At the DFT (LDA) level, siegenite (CoNi2S4) (+2% biaxial strain parallel to (100), zero out-of-plane strain) shows a density of states within about 0.4 eV of the Fermi level of 0.615 states/eV per atom, an energy relative to the unstrained cell of 11.83 meV/atom and a mean in-plane stress, positive in tension of 6.339 GPa.

According to GFN1-xTB (tight binding), monoclinic ordered AlP0.5As0.5 (Cm) ((001) biaxial strain, ε = +0.8%) has a volume of 21.7 Å³/atom.

At the DFT (LDA) level, TiMoTe4 (P-6m2) (+2.4% biaxial strain in the (0001) plane) shows a volume of 25.2 Å³/atom.

According to rev-vdW-DF2, Hf3Ge3N8 (R3) (remark: doubtful: it includes the strain energy of another functional's geometry) has an energy of formation of -0.81 eV/atom.

At the DFT (PBEsol) level, MgZnSe2 (P63mc) (+3.6% biaxial strain in the (0001) plane) shows a calculated band gap of 1.26 eV.

According to DFT (LDA), monoclinic Sc3Ga2Al3N8 (Pm) (remark: doubtful: it includes the strain energy of another functional's geometry) has an energy of formation of -1.57 eV/atom.

According to PET-OMat-S (machine-learned potential), NaLiTa2O6 (R32) (+4.5% uniaxial strain along [1-100]) has an energy relative to the unstrained cell of 14.77 meV/atom and a uniaxial stress, positive in tension of 8.827 GPa.

At the HSE06@PBE level, tetragonal Sr2HfPbO6 (P4/mmm) (P = 6 GPa) shows a calculated band gap of 3.76 eV.

At the DFT (LDA) level, trigonal ordered Zn0.875Cd0.125S (P3m1) shows a calculated smallest direct gap of 2.175 eV.

According to DFT (PBEsol), monoclinic ordered Hf0.4Zr0.6O2 (C2/m) (sheared by +4.5% between the [001] and [010] axes) has an energy relative to the unstrained cell of 4.784 meV/atom and a shear stress of 3.185 GPa.

At the DFT (r2SCAN) level, monoclinic NiIn2O4 (C2) shows a net moment of 0.00 μB/atom.

According to DFT (PBEsol), orthorhombic ordered Ge0.25Si0.75O2 (Cmmm) ((001) biaxial strain, ε = -1.6%) has a static permittivity of 10.7.

At the DFT (PBE) level, hexagonal CsBa2AsBr2 (P-6m2) shows a lowest optical phonon at the zone centre (negative if imaginary) of 28.23 cm⁻¹.

At the rev-vdW-DF2 level, rhombohedral Ge3BiGaTe6 (R3m) shows a lattice constant a of 4.195 Å, a lattice constant c of 62.42 Å, a density of 6.608 g/cm³, a mean distance to the nearest neighbour of 2.895 Å, a shortest distance from Ge to its first shell of neighbours of 2.823 Å and a longest distance from Ge to its first shell of neighbours of 3.180 Å.

At the HSE06@PBE level, monoclinic ordered Sn0.5Si0.5O2 (P2_1) shows a calculated smallest direct gap of 4.379 eV.

According to PBE+D3(BJ), 1T-NbTe2 (P-3m1) ((0001) biaxial strain, ε = -1.5%) has a density of states within about 0.2 eV of the Fermi level of 0.669 states/eV per atom, a mean Fermi velocity of 4.611 10⁵ m/s, an energy relative to the unstrained cell of 4.559 meV/atom and a mean in-plane stress, positive in tension of -1.985 GPa.

According to DFT (PBE), O'3-NaNiO2 (C2/m) has a lattice constant a of 5.480 Å, a lattice constant b of 2.857 Å, a lattice constant c of 5.621 Å, a density of 4.607 g/cm³, a mean distance to the nearest neighbour of 2.020 Å and a β of the conventional cell of 111.4 °. In experiments on it, a = 5.319, b = 2.845, c = 5.583 Å (Rietveld refinement of powder X-ray and neutron diffraction, on the paper's own axes) and the density is 4.72 g/cm³ (monoclinic low-temperature form).

According to DFT (PBEsol), a nanosheet of WSSe (biaxial in-plane strain ε = +1.6%) (remark: without LO-TO splitting) has a top optical phonon of 412 cm-1.

At the DFT (PBEsol) level, hexagonal TlBiS2 (P-6m2) shows a volume of 29.3 Å³/atom. As measured, TlBiS2 (R-3m) has a volume of 26.59 Å³/atom (295 K, diffraction).

At the DFT (PBEsol) level, rhombohedral ordered Ta0.5Nb0.5C (R-3m) (P = 3 GPa) shows a lattice constant a of 3.134 Å, a lattice constant c of 15.35 Å, a density of 11.36 g/cm³, a mean distance to the nearest neighbour of 2.211 Å, a shortest distance from Ta to its first shell of neighbours of 2.205 Å and a longest distance from Ta to its first shell of neighbours of 2.205 Å.

At the DFT (PBE) level, orthorhombic CaMgAsBr (Pmm2) (remark: doubtful: it relaxed to a cell whose proportions differ from the given one's by over 8%) shows a hole mass (harmonic mean over directions) of 1.825 m_e.

According to MACE-MPA-0+D3(BJ) (machine-learned potential), cubic TiSiO4 (F-43m) has a longitudinal speed of sound in a polycrystal of 8.685 km/s, a transverse speed of sound in a polycrystal of 3.728 km/s and an elastic Debye temperature of 456.7 K.

According to HSE06@PBE, a nanosheet of In2Ga4Se3S3 (+6% uniaxial strain along the shortest lattice vector, other dimensions fixed) has a calculated band gap of 2.14 eV.

At the DFT (r2SCAN) level, rhombohedral GeCSi6 (R3) shows a density of states within about 0.2 eV of the Fermi level of 0.104 states/eV per atom.